According to MACE-MPA-0 (machine-learned potential), Ta3B4 (Immm) (+1.2% biaxial strain in the (001) plane) has a volume of 10.6 Å³/atom. When unstrained Ta3B4 (Immm) is measured, the volume is 10.30 Å³/atom (diffraction).

According to r²SCAN, Ga2 S2 Se3 (Cm) has a volume of 23.9 Å³/atom.

At the PBEsol level, Ag1 Ge2 Sc1 (P4/nmm) shows a volume of 17.6 Å³/atom.

At the PBEsol level, Fe1 Se1 Te1 (P2/m) shows a volume of 18.3 Å³/atom.

At the PBEsol level, Al4 Ir1 Rh3 (P4/mmm) (-1% biaxial strain in the (110) plane) shows a volume of 13.0 Å³/atom.

At the r²SCAN level, Sc2TiBiO6 (R3) shows a volume of 12.6 Å³/atom.

At the BEEF-vdW level, O2 Rb5 Rh1 Te1 (P4/mmm) shows a volume of 36.2 Å³/atom.

According to r²SCAN, Bi1 Ca1 S1 Se1 (R3m) has a volume of 26.4 Å³/atom.

At the LDA level, Hf2CS MAX phase (-3% biaxial strain in the (0001) plane) shows a volume of 13.6 Å³/atom.

At the HSE06 level, H4 Sr1 Ti1 (R-3m) shows a volume of 10.5 Å³/atom.

At the rev-vdW-DF2 level, S2 Se6 Sn3 W1 (P2/m) shows a volume of 24.4 Å³/atom.

At the HSE06 level, Al2 Rb2 S1 Se3 (P1) (at 3 GPa) shows a volume of 27.5 Å³/atom.

According to PBEsol, Rh1 Ti3 (Cmcm) has a volume of 15.2 Å³/atom.

According to r²SCAN, Al2 Ta1 (P6_422) has a volume of 16.6 Å³/atom.

At the MACE-MPA-0 (machine-learned potential) level, Au1 Ni1 P1 (P4/nmm) shows a volume of 14.8 Å³/atom.

At the PBEsol level, SiGe3 (P3m1) (+3% biaxial strain in the (0001) plane) shows a volume of 23.1 Å³/atom.